DFT results

Q: What does DFT (r2SCAN) give for tetragonal Fr2CsBiH2F4 (I4/mmm, no. 139)?
A: The orientationally averaged effective hole mass (harmonic average) is 0.692 m0.

Q: What does SOGGA give for tetragonal MgLa2Y (P4mm, no. 99) (-0.8% (001) biaxial strain)?
A: The calculated bandgap is 0.0 eV.

Q: What does TASK give for 2H-MoTe2 (P63/mmc) (+1% uniaxial strain along [0001])?
A: The calculated bandgap is 1.1 eV.
Measurements on unstrained MoTe2 (2H, P63/mmc) find a band gap of 1.0 eV.

Task: estimate the DFT (r2SCAN) result for rhombohedral ordered Mg0.2Cd0.2Zn0.6Te (R3m, no. 160) (remark: without LO-TO splitting).
Answer: highest-frequency Γ mode without LO–TO splitting 282 cm-1